According to LDA, tetragonal HfNi<sub>12</sub>Ga<sub>3</sub> (P4/mmm, No. 123) has a largest on-site spin moment of 0.000 Bohr magnetons. According to CHGNet 0.3.0 (machine-learned potential), rhombohedral Hf<sub>2</sub>CN (R-3m, No. 166) (+3% uniaxial deformation along [0001], cell otherwise fixed) has a strain energy per atom of 12.57 meV/atom and a stress along the uniaxial loading direction (positive for tension) of 10.50 GPa. At the PBE level, tetragonal ordered In<sub>0.5</sub>Al<sub>0.5</sub>Sb (P-4m2, No. 115) (biaxially strained by -0.75% in the (001) plane) shows a lowest optical phonon frequency at Γ (imaginary shown as negative) of 51.15 cm-1. According to MACE-MPA-0+D3(BJ) (machine-learned potential), rhombohedral TlInP<sub>2</sub> (R3m, No. 160) (biaxially strained by +1% in the (11-20) plane) (remark: without LO-TO splitting) has an ω<sub>max</sub>(Γ) of 317 cm-1. According to LDA, LaScO3 (P3m1) has an electron band mass of 1.01 m₀. At the PET-OMAD-S+D3(BJ) (machine-learned potential) level, CuPt-ordered In<sub>0.5</sub>Ga<sub>0.5</sub>Sb (R3m, No. 160) (at 1 gigapascals) shows a volume per atom of 29.8 A^3/atom. At the PBE level, cubic Sn<sub>2</sub>RuTaO<sub>6</sub> (Fm-3m, No. 225) shows an electronic density of states near the Fermi level (within about 0.2 eV) of 0.372 states/eV per atom, a near-E<sub>F</sub> spin polarization of -43.55 % and a largest on-site spin moment of 0.554 Bohr magnetons. At the LDA level, tetragonal HfTa<sub>2</sub>C<sub>3</sub> (I4/mmm, No. 139) shows a computed energy band gap of 0.00 eV. At the PBEsol level, orthorhombic ordered Hf<sub>0.75</sub>Ti<sub>0.25</sub>O<sub>2</sub> (C222, No. 21) shows an electron band mass of 0.90 m₀. According to PBE, LaScNb2O8 (I-4) (remark: doubtful: it includes the strain energy of another functional's geometry) has a formation energy from the elements of -3.03 eV per atom. At the WC level, stishovite (silicon(IV) oxide) (at 4 gigapascals) shows a computed E<sub>g</sub> (direct) of 5.341 eV. As measured, SiO2 (P42/mnm) at ambient pressure has an optical gap of 8.75 eV (single crystal, 290 K, optical absorption threshold). According to PBEsol, cubic ordered Zn<sub>0.5</sub>Cd<sub>0.5</sub>Fe<sub>2</sub>O<sub>4</sub> (F-43m, No. 216) (remark: not the ground state) has a formation energy from the elements of -1.18 eV per atom.